Calculations on Ba₂Sb₂O₇ (Imma) with HSE06 yield a calculated band gap of 2.86 eV.
With PBEsol+DMFT at 600 K with U = 7 eV and a fixed double counting, paramagnetic, we obtain for ScNi2Pd4 (Cmmm) (u: 7.0, double counting: fixed, bands: pbesol, kelvin: 600) a DMFT bandgap Eg in the PM phase of 0.0 eV, a DMFT mass renormalization of 2.30, a γ per formula unit (DMFT) of 62.3 mJ/(mol K²), a largest persistent on-site moment along one axis in the paramagnetic DMFT solution of 0.52 μB and a largest equal-time local moment ⟨m_z²⟩^(1/2) from dynamical mean-field theory (DMFT) of 1.06 μB.
With r2SCAN, we obtain for Ba4CuInBi4 (Pna21) a density of 6.54 g/cc, a decomposition energy ΔEd (compound minus competing phases) of 61 meV atom⁻¹, a cohesive energy (E_coh) of 3.22 eV per atom and a density of states at the Fermi energy of 0.01 per eV per atom.
With r2SCAN, we obtain for Ni₉N (Cmmm) (remark: the magnetic order is undecided) a net magnetization of 0.60 Bohr magnetons per atom.
With r²SCAN+U, we obtain for MgCoSiO4 (Pnma) a net magnetization of 0.00 Bohr magnetons per atom.
Calculations on ScTi₄Mn₂ (I4/mmm) (double counting: fixed, bands: r2scan, kelvin: 600) with r²SCAN+DMFT at 600 K with a fixed double counting yield a magnetic-ion share of the DMFT DOS at the gap edge where that share is smaller (0 if gapless or if a wide band sets the gap) of 0.00 %.
With r2SCAN, we obtain for a Fe₉Ge(510) slab (C2) a surface energy per unit area of 2.11 J m-2.
Calculations on SrBiCoSbO6 (R3) with r²SCAN+U yield a decomposition energy ΔEd (compound minus competing phases) of 14 meV atom⁻¹.
With r2SCAN, we obtain for SrTiInSi₂ (P4₂/mmc) an average volume per atom of 21.2 A^3/atom.
Calculations on a modified spinel Mg₂SiO₄(013) slab with r2SCAN (remark: may be polar) yield a surface energy per unit area of 1.82 J m-2.
With r2SCAN, we obtain for a post-aragonite CaCO₃(111) slab an ionization energy of 6.75 eV.
With r2SCAN, we obtain for Sr₂AsN₃ (Cmc2₁) (non-spin-polarized) an average volume per atom of 17.3 A^3/atom.
Calculations on Lu₂NiO₃(O₂) (C2/m) with r²SCAN+U yield a density of 8.50 g/cc and a decomposition energy ΔEd (compound minus competing phases) of 81 meV atom⁻¹.
With r2SCAN, we obtain for La₃Ru₇ (P321) an average volume per atom of 20.1 A^3/atom.
With r²SCAN+rVV10, we obtain for NbSn₂ (I4/mcm) a density of 8.23 g/cc, a cohesive energy (E_coh) of 4.69 eV per atom and a density of states at the Fermi energy of 0.625 per eV per atom. Experimentally, NbSn2 (Fddd) has a density of 8.08 g/cm³.
Calculations on Ni₅Pt₂ (C2/m) with r2SCAN yield a net magnetization of 0.67 Bohr magnetons per atom.
Calculations on beta-Cr2N (P-31m) with PBEsol yield an average volume per atom of 9.3 A^3/atom. As measured, Cr2N (P-31m) has a volume of 9.97 Å³/atom (diffraction).
With r2SCAN, we obtain for MnRu₂O₆ (P4₂/mnm) a net magnetization of 0.00 Bohr magnetons per atom.
With PBEsol, we obtain for CoPdAu₆ (Fm3̄m) a density of 17.48 g/cc, a decomposition energy ΔEd (compound minus competing phases) of 139 meV atom⁻¹ and a density of states at the Fermi energy of 0.90 per eV per atom.
With r²SCAN+U, we obtain for CaCo3Fe8O16 (R3m) a maximum local moment m_max of 4.01 μB, a saturation magnetization of 1.16 T and a lowest energy among non-FM spin configurations, referenced to FM of -69 meV per magnetic atom.
With r²SCAN+rVV10, we obtain for CuIn₃Te₅ (Cc) an average volume per atom of 33.2 A^3/atom.
Calculations on CrCoAl₂ (P4/mmm) with r2SCAN yield a net magnetization of 0.15 Bohr magnetons per atom.
With r2SCAN, we obtain for CaAg₂S₂ (I4₁/amd) an average volume per atom of 21.6 A^3/atom.
Calculations on a Ni₂Pd₃(310) slab (I4/mmm) with r2SCAN yield a surface energy per unit area of 1.68 J m-2.